Calculated properties

According to r2SCAN meta-GGA, Sr₂(CO₃)F₂ (Cm) has an optical dielectric constant of 2.41, a lowest optical phonon frequency ω_opt(Γ) of 83 cm⁻¹, a highest zone-centre vibrational frequency including the LO shift of 1553 cm⁻¹ and an average polar-mode frequency ⟨ω⟩ of 156 cm⁻¹.
According to r2SCAN meta-GGA, C2HN3 (Cmc21) has a magnetization M of 0.00 μ_B/atom.
At the DFT (PBEsol) level, BaAgP (P6₃/mmc) shows a volume of 25.0 Å³/atom. As measured, BaAgP (P63/mmc) has a volume of 25.76 Å³/atom (diffraction).
At the r2SCAN, for the best-conducting or the mean polarisation level, Li₂RhSi (F4̄3m) (remark: above a zero of ε1 at 4.45 eV that is too damped to count) shows an energy of the first plasmon for the polarisation of highest conductivity or averaged over polarisations of 17.67 eV.
At the r2SCAN+rVV10 level, HgTiO₂ (Pmmn) shows a magnetization M of 0.00 μ_B/atom.
According to r2SCAN+D3, Na₃NbSeS₃ (R3m) has a volume of 22.8 Å³/atom.
At the r2SCAN meta-GGA level, NaHfZr2N4 (Cmmm) shows a formation energy of -1.69 eV atom⁻¹.
At the DFT (PBEsol) level, Sc₂Ru (I4/mmm) shows a magnetization M of 0.00 μ_B/atom.